First-principles data

| compound | space group | system | theory | remark | result | experiment |
|---|---|---|---|---|---|---|
| AgAl<sub>3</sub>As<sub>2</sub>Te<sub>2</sub> | P-4m2 | Se replacing Te, on 1 of 8 sublattice sites | HISS | - | calculated largest eigenvalue gap in the neighborhood of the Fermi level 1.765 eV; calculated energy of the lowest unoccupied state relative to the highest occupied state 1.765 eV | - |
| Sn2GeSi3N8 | C2/m | - | DFT-HSE06 | - | calculated largest eigenvalue gap in the neighborhood of the Fermi level 2.361 eV; calculated energy of the lowest unoccupied state relative to the highest occupied state 2.361 eV | - |
| Ba2ZrTiO6 | Fm-3m | neutral Zr-on-Ba antisite, 30-atom cell | DFT-HSE06 | doubtful: the cell isn't fully relaxed | calculated largest eigenvalue gap in the neighborhood of the Fermi level 2.557 eV; calculated energy of the lowest unoccupied state relative to the highest occupied state 1.090 eV; total spin moment per cell 2 μ_B; maximum site-projected spin moment 0.739 μ_B | undoped Ba2ZrTiO6 (alloy, Pm-3m): band gap = 3.3 eV (diffuse reflectance) |
| ordered Cs<sub>1.5</sub>K<sub>0.5</sub>S | P-4m2 | neutral Cs on the K site, simulation box of 24 atoms | DFT (LDA) | - | calculated largest eigenvalue gap in the neighborhood of the Fermi level 1.663 eV; calculated energy of the lowest unoccupied state relative to the highest occupied state 1.663 eV | - |
| SiBiTe3 | - | neutral Si-on-Bi antisite in a sheet, 30-atom cell | DFT-HSE06 | - | calculated largest eigenvalue gap in the neighborhood of the Fermi level 0.752 eV; maximum site-projected spin moment 0.153 μ_B | - |
| MgZnSe2 | Cm | neutral Zn vacancy (site 3 of 3), 24-atom cell | DD-r²SCANH | - | calculated largest eigenvalue gap in the neighborhood of the Fermi level 2.087 eV; calculated energy of the lowest unoccupied state relative to the highest occupied state 0.000 eV; total spin moment per cell 2 μ_B; maximum site-projected spin moment 0.370 μ_B | - |
| Al<sub>4</sub>O<sub>7</sub>Sr | C2/c | Lu replacing Sr, on 1 of 4 sublattice sites | AM05 | - | calculated largest eigenvalue gap in the neighborhood of the Fermi level 3.821 eV; calculated energy of the lowest unoccupied state relative to the highest occupied state 0.000 eV | Al4O7Sr (C2/c): optical gap = 5.11 eV (powder, doped with 15% Dy3+, combustion synthesis, UV absorption) |
| PbVO3Cl | Pnma | neutral Pb interstitial, 48-atom cell | DFT-PBEsol | - | calculated largest eigenvalue gap in the neighborhood of the Fermi level 1.467 eV; calculated energy of the lowest unoccupied state relative to the highest occupied state 0.216 eV | undoped PbVO3Cl (Pnma): band gap = 2.25 eV (powder, diffuse reflectance) |